According to PET-OMat-S (machine-learned potential), Be1 Pb1 Te4 Zn2 in P-42m has a volume per atom of 32.0 Å3/atom.
At the PBEsol+D3(BJ) level, Cs1 F6 Li4 Rb1 in Cmmm shows a volume per atom of 12.4 Å3/atom.
As measured, unstrained ZnS (F-43m) has a volume of 19.09 Å³/atom (diffraction). According to r²SCAN, zinc-blende ZnS in F-43m (-1% biaxial strain in the (111) plane) has a volume per atom of 19.3 Å3/atom.
According to LDA, ScFe in Pm-3m (remark: doubtful) has a volume per atom of 14.0 Å3/atom.
According to PET-OMat-S (machine-learned potential), Rh3 Sb1 in Pm-3m (+2.4% biaxial strain in the (001) plane) has a volume per atom of 15.9 Å3/atom.
According to PBEsol, MgAg2Cu in I4/mmm (+1.2% biaxial strain in the (110) plane) has a volume per atom of 15.8 Å3/atom.
At the rVV10 level, In2 La2 S1 Se5 in Cm shows a volume per atom of 30.8 Å3/atom.
At the HISS level, Ga1 Hf2 Sb3 in P-4m2 (at 6 GPa) shows a volume per atom of 20.7 Å3/atom.
According to rVV10, BiSbSeTe2 in R-3m has a volume per atom of 33.2 Å3/atom.
According to LDA, carbon disulphide in R-3c has a volume per atom of 22.2 Å3/atom.
At the SOGGA level, Al1 Nb3 Ru4 in Cmmm shows a volume per atom of 14.7 Å3/atom.
At the PBEsol level, Cd2GeSe4 in I-42m (+2.4% biaxial strain in the (001) plane) shows a volume per atom of 28.0 Å3/atom.
According to HSE06, Pd3 W1 in I4/mmm (at 5 GPa) has a volume per atom of 14.4 Å3/atom.
At the WC level, LaMgZn2Al2 in P-3m1 shows a volume per atom of 20.0 Å3/atom.
At the PBEsol level, Cl3 Fr1 Mn1 in P6_3/mmc (remark: not the ground state) shows a volume per atom of 28.4 Å3/atom.
According to HSE06, Rh1 Sc3 Zn2 in P4/mmm has a volume per atom of 18.1 Å3/atom.
According to optB88-vdW, PtNiAl2 in Cm has a volume per atom of 14.0 Å3/atom.
According to PBEsol, Cd1 Cu2 Pb1 S1 Te3 in Cm has a volume per atom of 27.8 Å3/atom.
In experiments on unstrained Ir1 Lu1 (Pm-3m), the volume is 18.50 Å³/atom (diffraction). At the r2SCAN+D3(BJ)+SOC level, Ir1 Lu1 in P6_3/mmc (+2.4% uniaxial strain along [0001]) shows a volume per atom of 21.3 Å3/atom.
At the r²SCAN level, C1 Ti1 Zr1 in P-62m shows a volume per atom of 13.3 Å3/atom.
At the HSE06 level, Al1 Hf2 Rh6 Sc3 in Immm shows a volume per atom of 16.2 Å3/atom.
According to PBEsol, Pt5 Si1 in P-1 has a volume per atom of 14.8 Å3/atom.
At the HSE06 level, Ag2 Ba2 Bi2 S1 Se5 in Pm shows a volume per atom of 28.8 Å3/atom.
According to PET-OMat-S (machine-learned potential), Hg1 Te3 Zn2 in C222_1 has a volume per atom of 31.8 Å3/atom.